| Compound | Space group | System | Functional | Remark | Result | experiment |
|---|---|---|---|---|---|---|
| MoNi4 | R-3m, no. 166 | - | MACE-MPA-0 (machine-learned potential) | - | elastic constant C44 79.93 GPa; Poisson's ratio (Hill average) 0.342; longitudinal speed of sound in a polycrystal 5.885 km/s; transverse speed of sound in a polycrystal 2.886 km/s; elastic Debye temperature 421.6 K | - |
| AlB2-type tantalum diboride | P6/mmm, no. 191 | shear strain of +2.4% between the [0001] and [11-20] directions | PET-OMat-S (machine-learned potential) | - | energy relative to the unstrained cell 3.791 meV/atom; shear stress 5.419 GPa | - |
| Mg2Ir3Ga | R-3m, no. 166 | - | DFT-PBEsol | - | density of states within about 0.2 eV of the Fermi level 0.943 states/eV per atom; shear modulus (Hill average) 57.55 GPa; Young's modulus (Hill average) 155.8 GPa; elastic constant C11 276.9 GPa; elastic constant C12 166.4 GPa; elastic constant C13 109.2 GPa | - |
| C20H10N2 | P-1, no. 2 | under 6 GPa pressure | r2SCAN+D3(BJ) | doubtful | hole mass (harmonic mean over directions) 2.033 m_e | - |
| antiperovskite FeCo3N | - | uniaxial strain ε = +2.4% along [110] | DFT-HSE06 | - | calculated band gap 0.0 eV | - |
| Cu3Al2GaSe6 | C2, no. 5 | - | r2SCAN+D3(BJ)-ATM | - | volume 21 Å³/atom | - |
| CuAu5In2 | Pmm2, no. 25 | - | DFT-PBEsol | - | density of states within about 0.2 eV of the Fermi level 0.321 states/eV per atom | - |
| CsCdCoH6 | P312, no. 149 | under 6 GPa pressure | DFT (LDA) | - | electron effective mass 0.90 m_e | - |
| Sn5Ge6C | P3m1, no. 156 | - | MS2 | - | calculated band gap 0.0 eV | - |
| Al4N2PSb | Amm2 | - | DFT-r2SCAN | - | formation energy -0.6 eV/atom | - |
| La2Cu2AlInGa4 | Pmm2 | +1.5% biaxial strain in the (100) plane | DFT-r2SCAN | - | longest distance from Ga to its first shell of neighbours 3.055 Å; strain normal to the (100) plane -0.849 % | - |
| GdLiS2 | R-3m, no. 166 | - | revPBE0 | - | calculated band gap 3.1 eV | - |
| Y2InGa2N5 | I4mm | - | PET-OMAD-S (machine-learned potential) | - | lowest optical phonon at the zone centre (negative if imaginary) -283.6 cm⁻¹ | - |
| MnCr6Al6 | Immm, no. 71 | - | PBEsol+DMFT | - | largest lasting moment of a d shell in the paramagnet 3.391 μB; largest instantaneous moment of a d shell 3.584 μB | - |
| La2Pt4InSi3 | P-4m2, no. 115 | - | DFT-PBEsol | doubtful | density of states within about 0.2 eV of the Fermi level 0.499 states/eV per atom | - |
| Bi3SbV4O16 | P2, no. 3 | (100) in-plane biaxial strain of +1.6%, no out-of-plane cell relaxation | DFT-HSE06 | - | calculated smallest direct gap 3.121 eV | - |
| PdHgCu3 | C2/c, no. 15 | - | MACE-MPA-0 (machine-learned potential) | without LO-TO splitting | highest zone-center phonon 202 cm-1 | - |
| NiGeO3 | R-3, no. 148 | at the lattice parameters of NiTiO3 | DFT-HSE06 | doubtful: two programs disagree under PBEsol | calculated smallest direct gap 4.560 eV | - |
| α-PbO2 | Pbcn | - | optPBE-vdW | - | volume 14 Å³/atom | volume = 13.49 Å³/atom (diffraction) |
| TmMn2Sn2 | I4/mmm, no. 139 | - | DFT-HSE06 | doubtful: it relaxed to a cell whose proportions differ from the given one's by over 8% | density of states within about 0.2 eV of the Fermi level 0.339 states/eV per atom; spin polarisation near the Fermi level -49.04 %; largest spin moment on one atom 4.347 μB | - |
| C6H4FNO | P21 | - | rVV10 | doubtful | electron effective mass 2.49 m_e | - |
| Fe5Co3Ni6 | Cm, no. 8 | - | EAM (force field) | without LO-TO splitting | highest zone-center phonon 299 cm-1 | - |
| Pd3Mg | I4/mmm, no. 139 | - | EAM (force field) | - | volume 16 Å³/atom | - |
| C3H5N9 | P-1, no. 2 | - | HISS | - | calculated band gap 5.2 eV | - |
| HfPdNiAl | F-43m | - | DFT-r2SCAN | - | volume 15 Å³/atom | - |
| MgZn5Se2Te4 | P3m1, no. 156 | - | DFT-PBEsol | - | formation energy -0.5 eV/atom | - |
| V2RuIrRh8 | C2/m | +2.4% shear strain between [100] and [010] | DFT-HSE06 | - | calculated band gap 0.0 eV | - |
| La3Ru2Ge3 | C2/m, no. 12 | at the lattice parameters of La3Ru2Sn3 | DFT-PBEsol | - | density of states within about 0.2 eV of the Fermi level 0.541 states/eV per atom; shear modulus (Hill average) 26.91 GPa; Young's modulus (Hill average) 65.98 GPa; Poisson's ratio (Hill average) 0.226; longitudinal speed of sound in a polycrystal 3.308 km/s; transverse speed of sound in a polycrystal 1.969 km/s | - |
| Hf3Ru4Zn | R-3m, no. 166 | - | AM05 | - | density of states within about 0.2 eV of the Fermi level 0.517 states/eV per atom | - |
| InB5N3P3 | Cm | - | DFT-PBEsol | - | density of states within about 0.4 eV of the Fermi level 0.075 states/eV per atom | - |
| Sc10CoRu | P-1, no. 2 | - | DFT-HSE06 | - | spin polarisation near the Fermi level 22.15 %; largest spin moment on one atom 1.733 μB | - |
| WTa2Co | R-3m, no. 166 | - | EAM (force field) | without LO-TO splitting | highest zone-center phonon 235 cm-1 | - |